Calculated properties

Within DFT (r2SCAN), wurtzite boron monophosphide (remark: doubtful: it includes the strain energy of another functional's geometry) is found to have an energy difference ΔE with respect to the zincblende phase of 13.69 meV atom⁻¹. D022 TaAl3 (space group I4/mmm) was studied in DFT-PBE, where its electronic density of states near the Fermi level (within about 0.4 eV) equals 0.196 states/eV per atom. Within PET-OMAD-S (machine-learned potential), tetragonal potassium tetrafluoroaurate(III) (KAuF4) (space group I4/mcm) (remark: without LO-TO splitting) is found to have an ω_max(Γ) of 577 cm⁻¹. cubic Y3ScNi4Bi4 intermetallic (space group P-43m) was studied in DFT-PBEsol, where its formation energy equals -0.72 eV atom⁻¹. face-centered cubic platinum was studied in DFT-PBEsol, where its V/N equals 15.0 Å3/atom. Experiment gives it a volume of 15.08 Å³/atom (diffraction). cubic cesium hexachloroselenate(IV) (Cs2SeCl6) (space group Fm-3m) was studied in DFT-PBEsol, where its V/N equals 29.9 Å3/atom. When it is measured, the volume is 30.00 Å³/atom (diffraction). cubic zirconium(III) nitride was studied in DFT-PBE, where its electronic density of states near the Fermi level (within about 0.4 eV) equals 0.320 states/eV per atom. wurtzite zinc(II) sulfide (space group P63mc) ((0001) plane strained biaxially by +2%) was studied in PET-OMat-S+D3(BJ) (machine-learned potential), where its V/N equals 20.0 Å3/atom. As measured, unstrained ZnS (P63mc) has a volume of 19.81 Å³/atom (diffraction). wurtzite GaN (space group P63mc) (at 12 GPa) was studied in GW (G0W0 from PBE), where its calculated minimum direct band gap equals 3.565 eV. Experimentally, GaN (P63mc) at ambient pressure has a band gap of 3.44 eV (direct). Within PET-OMAD-S (machine-learned potential), hexagonal RhAl3 intermetallic (space group P-6m2) is found to have a Hill-averaged shear modulus GH of 40.81 GPa, a VRH Young's modulus of 107.6 GPa, an elastic stiffness coefficient c11 of 142.0 GPa, an elastic stiffness coefficient c12 of 52.78 GPa, an elastic stiffness coefficient c13 of 76.26 GPa and an elastic stiffness coefficient c33 of 228.4 GPa. Within HSE06@PBE, Al3P2As (space group Imm2) is found to have a calculated minimum direct band gap of 2.278 eV. Within PET-MAD-S 1.6 (machine-learned potential), rhombohedral magnesium germanium nitride (MgGeN2) (space group R-3m) is found to have a V/N of 9.4 Å3/atom. L12 Pd3Pt was studied in EAM (force field), where its V/N equals 14.6 Å3/atom. 2H-CuScO2 (space group P63/mmc) was studied in DFT-PBEsol, where its calculated band gap equals 2.30 eV. In experiments on CuScO2 (phase not stated), the optical gap is 3.3 eV. Within HSE06@PBE, rhombohedral NaNCO (space group R3m) ((0001) plane strained biaxially by +2%) is found to have a calculated band gap of 5.90 eV. defect chalcopyrite mercury gallium telluride was studied in r2SCAN+D3(BJ), where its V/N equals 31.8 Å3/atom.